Task: estimate the optB86b-vdW+U result for MnPbTeO$_6$ (P312) (remark: not the ground state).
Answer: largest spin moment on one atom 3.095 μB

Task: estimate the GGA-PBEsol result for SrV$_4$O$_{10}$ (P$\bar{1}$).
Answer: largest spin moment on one atom 0.449 μB

Task: estimate the GGA-PBEsol result for a manganese substitutional on boron in BN (F$\bar{4}$3m) (1 of 27 replaced) (remark: doubtful: differences from other cells or methods may come from unequal k-meshes, smearings or other settings).
Answer: largest spin moment on one atom 2.833 μB

Q: What does r²SCAN+rVV10 give for a freestanding sheet of PdCuBr$_6$ (C2/m) (1-layer-thick film)?
A: The largest spin moment on one atom is 0.501 μB.

Task: estimate the r²SCAN+rVV10 result for CaCrP2O7 (P-1) (remark: not the ground state).
Answer: largest spin moment on one atom 3.285 μB

Q: What does GGA-PBEsol give for the (101) facet of CuSO$_4$ (P$\bar{4}$2c) (thickness t = 3.9 Å)?
A: The largest spin moment on one atom is 0.553 μB.

Q: What does r²SCAN+rVV10 give for NaFeGe$_2$O$_6$ pyroxene (remark: not the ground state)?
A: The largest spin moment on one atom is 4.047 μB.
In the lab, it shows an ordered moment of 2.55 μB (monoclinic pyroxene, for Fe, 1.6 K, incommensurate helical model, not yet saturated, neutron powder diffraction).

Q: What does r2SCAN meta-GGA give for the (101) facet of U$_2$O$_2$Te (I4/mmm) (thickness t = 11.1 Å)?
A: The largest spin moment on one atom is 2.725 μB.

Task: estimate the r2SCAN meta-GGA result for Tl$_2$MnSnTe$_4$ (I$\bar{4}$2m) (remark: not the ground state).
Answer: largest spin moment on one atom 4.532 μB

Task: estimate the LDA+U result for Mg$_2$CuF$_8$ (C2/m).
Answer: largest spin moment on one atom 0.625 μB

Q: What does HSE06 hybrid DFT give for MgCu5O8 (I-4m2) (remark: not the ground state; doubtful)?
A: The largest spin moment on one atom is 1.001 μB.

Task: estimate the HSE06 hybrid DFT result for the (001) surface of IrIn2O6 (P42/mnm) (14.7 Å film).
Answer: largest spin moment on one atom 1.368 μB

Task: estimate the DD-PBE0 result for a zirconium substitutional on calcium in scheelite-type CaMoO$_4$ (I4$_1$/a) (1 of 4 replaced) (remark: doubtful: the result may have an error that comes from the set-up or the analysis).
Answer: largest spin moment on one atom 0.516 μB

Task: estimate the HSE06 hybrid DFT result for the (001) surface of Ba2MnO4 (I4/mmm) (13.1 Å film) (remark: not the ground state).
Answer: largest spin moment on one atom 2.740 μB

Q: What does r²SCAN+rVV10 give for a selenium substitutional on bromine (site 2 of 3) in CuFeBr$_3$I (P1) (1 of 12 replaced)?
A: The largest spin moment on one atom is 3.758 μB.

Q: What does r2SCAN meta-GGA give for the (11$\bar{2}$0) facet of KUF$_6$ (R$\bar{3}$) (thickness t = 3.8 Å)?
A: The largest spin moment on one atom is 0.870 μB.

Q: What does GAM give for the (010) surface of MoInO4 (Cmmm) (13.6 Å film)?
A: The largest spin moment on one atom is 0.979 μB.

Q: What does HSE06 hybrid DFT give for Ba2LaRuO6 (P-1) (remark: not the ground state; doubtful: differences from other cells or methods may come from unequal k-meshes, smearings or other settings)?
A: The largest spin moment on one atom is 1.885 μB.
In experiments on it, the ordered moment is 1.96 μB (powder, for Ru, neutron diffraction).

Q: What does HLE17 give for Ca$_2$CrPO$_7$ (Cm)?
A: The largest spin moment on one atom is 1.062 μB.

Q: What does vdW-DF-cx give for LiFeSn2O6 (C2/c) (remark: not the ground state)?
A: The largest spin moment on one atom is 4.020 μB.

Q: What does GGA-PBEsol give for the (110) facet of CuV$_2$O$_6$ (P$\bar{1}$) (thickness t = 12.8 Å)?
A: The largest spin moment on one atom is 0.580 μB.

Task: estimate the HSE12 result for W$_3$VS$_4$Se$_4$ (P3m1).
Answer: largest spin moment on one atom 1.195 μB

Task: estimate the r²SCAN+rVV10 result for cubic Sr$_2$NiMoO$_6$.
Answer: largest spin moment on one atom 1.670 μB
As measured, Sr2NiMoO6 (I4/m) has an ordered moment of 1.88 μB (for Ni, 20 K, neutron powder diffraction).

Task: estimate the r2SCAN meta-GGA result for Sr$_2$CoTeO$_6$ (P2$_1$/c).
Answer: largest spin moment on one atom 2.634 μB
In experiments on it, the ordered moment is 2.25 μB (for Co, 4 K, neutron powder diffraction).

Q: What does mTASK give for Ru substituting for Ta (site 1 of 2) in BiTaO4 (P-1) (1 in 4) (remark: doubtful: differences from other cells or methods may come from unequal k-meshes, smearings or other settings)?
A: The largest spin moment on one atom is 2.105 μB.

Q: What does r2SCAN meta-GGA give for Cu$_2$MnZrS$_4$ (Fmm2)?
A: The largest spin moment on one atom is 4.261 μB.

Task: estimate the r2SCAN meta-GGA result for MgScCrS$_4$ (Imma).
Answer: largest spin moment on one atom 2.908 μB

Task: estimate the TASK result for PbFCl-type NdSeF.
Answer: largest spin moment on one atom 2.946 μB

Task: estimate the vdW-DF result for Ga$_{16}$BiSe$_{15}$ (P3m1) (remark: doubtful).
Answer: largest spin moment on one atom 0.136 μB

Q: What does PBEsol+SOC give for CoTeMoO$_6$ (P2$_1$2$_1$2) (remark: not the ground state)?
A: The largest spin moment on one atom is 2.585 μB and the largest orbital moment on one atom, in size is 0.154 μB.
In experiments on CoTeMoO6 (P21212), the ordered moment is 3.444 μB (single crystal, for Co, 5 K, single-crystal neutron diffraction).

Q: What does HSE06 hybrid DFT give for a calcium substitutional on barium in Ba$_3$MnN$_3$ (P6$_3$/m) (1 of 12 replaced)?
A: The largest spin moment on one atom is 1.826 μB.

Q: What does GGA-PBEsol give for NiIn$_2$GeO$_6$ (R3)?
A: The largest spin moment on one atom is 1.557 μB.